Computed values

Task: estimate the PBEsol result for SrRuPt [Imma].
Answer: electronic DOS in a window of about ±0.2 eV centered on the Fermi energy 0.712 states/eV per atom

Task: estimate the r²SCAN result for BiHfBaNaO6 [P42/mmc].
Answer: ΔHf -2.48 eV atom⁻¹

Q: What does PBE give for a 2D slab of ordered ReSe1.5S0.5 (+0.75% biaxial strain in its plane) (remark: doubtful)?
A: The ionization energy is 5.31 eV.

Q: What does LDA give for a 2D slab of SnZrSe4 (on the lattice of TiSnSe4)?
A: The electronic DOS in a window of about ±0.2 eV centered on the Fermi energy is 0.185 states/eV per atom.

Task: estimate the MACE-MPA-0 (machine-learned potential) result for SnZr2SrBa2O9 [P3m1] (-2% biaxial strain in the (0001) plane).
Answer: volume 14.5 Å3/atom

Task: estimate the PBEsol result for SnCuAg2 [P3m1] (at 2.5 GPa) (remark: doubtful).
Answer: Fermi velocity averaged over the Fermi surface 9.324 10⁵ m/s

Q: What does r²SCAN give for Sn2PbBaO6 [P4/mmm] (+1.6% uniaxial strain along [110])?
A: The a is 4.134 Å, the unit-cell parameter c is 8.181 Å, the density ρ is 8.053 g/cm³, the average distance from each atom to its closest neighbor is 2.219 Å, the minimum first-shell coordination distance d_min of O is 2.025 Å and the longest O bond length in the first coordination shell is 2.067 Å.

Q: What does rev-vdW-DF2 give for hexagonal BN (+1.2% biaxial strain in the (0001) plane) (remark: doubtful)?
A: The directionally averaged hole effective mass (harmonic mean) is 0.956 m₀.

Task: estimate the r2SCAN+SOC result for TiPd4AuZn2 [R-3m].
Answer: electronic DOS in a window of about ±0.2 eV centered on the Fermi energy 0.563 states/eV per atom

Q: What does RPBE give for Sn2InAg [C2/m]?
A: The electronic DOS in a window of about ±0.2 eV centered on the Fermi energy is 0.443 states/eV per atom and the Fermi velocity averaged over the Fermi surface is 10.42 10⁵ m/s.

Q: What does PBE give for Cu8NiMg14Ba6 [Fm-3m]?
A: The largest local magnetic moment (spin contribution) is 0.000 Bohr magnetons.

Q: What does PBE give for LaMoGe3 [P63/mmc] (on the lattice of LaCrGe3)?
A: The average distance from each atom to its closest neighbor is 2.651 Å and the mean distance d_avg of the 6 nearest atoms from the Mo site is 2.570 Å.

Q: What does PBE give for LaFe9Ge4 [I4/mcm]?
A: The ΔHf is -0.21 eV atom⁻¹.

Q: What does r²SCAN give for WCaBa2O6 [I4/m] (-3% biaxial strain in the (110) plane)?
A: The unit-cell parameter c is 8.210 Å, the density ρ is 6.900 g/cm³, the average distance from each atom to its closest neighbor is 2.114 Å, the minimum first-shell coordination distance d_min of Ca is 2.202 Å, the longest Ca bond length in the first coordination shell is 2.353 Å and the perpendicular strain ε⊥ along the (110) normal is 1.965 %.
Measurements on unstrained WCaBa2O6 (I4/m) find a = 5.936, c = 8.393 Å (powder X-ray diffraction).

Task: estimate the PBEsol result for PdGeO2 [R-3m] (-1.2% biaxial strain in the (0001) plane).
Answer: electronic DOS in a window of about ±0.2 eV centered on the Fermi energy 0.651 states/eV per atom, Fermi velocity averaged over the Fermi surface 2.341 10⁵ m/s, strain energy per atom 2.267 meV/atom and mean in-plane stress σ∥ (positive = tensile) -2.260 GPa

Q: What does PBEsol give for AgNi [P4/mmm] (+1.2% uniaxial strain along [001])?
A: The volume is 13.5 Å3/atom.

Q: What does PBE give for GaAlSb2 [P3m1]?
A: The theoretical band gap Eg is 0.19 eV.

Q: What does PBEsol+D3(BJ) give for fluorite-type Al2Cu [Fm-3m] (-3% biaxial strain in the (001) plane)?
A: The min. optical phonon freq. at Γ (imag. as negative) is 278.0 cm⁻¹.

Q: What does LDA give for YSc2N3 [P-3m1]?
A: The ΔHf is -2.28 eV atom⁻¹.

Q: What does r²SCAN give for FeSbO4 [Cmmm] (-1.2% uniaxial strain along [010])?
A: The longest Sb bond length in the first coordination shell is 2.009 Å and the strain averaged over the two transverse directions is 0.184 %.

Q: What does PET-OMat-S (machine-learned potential) give for ε-Ti2N (-1% biaxial strain in the (001) plane)?
A: The volume is 12.2 Å3/atom.
Measurements on unstrained Ti2N (P42/mnm) find a volume of 12.37 Å³/atom (diffraction).

Q: What does PBEsol give for Zn7S4Se3 [R3m] (-1.2% biaxial strain in the (0001) plane)?
A: The strain energy per atom is 2.988 meV/atom and the mean in-plane stress σ∥ (positive = tensile) is -1.812 GPa.

Q: What does SevenNet-l3i5 (machine-learned potential) give for Zr3SiO8 [P2/m]?
A: The ΔHf is -3.01 eV atom⁻¹.

Q: What does PBE+D3(BJ) give for ReMo3S5Se3 [Pm]?
A: The a is 5.492 Å, the unit-cell parameter b is 3.164 Å, the unit-cell parameter c is 12.34 Å, the density ρ is 6.749 g/cm³, the average distance from each atom to its closest neighbor is 2.428 Å and the conventional unit cell angle β is 90.09 deg.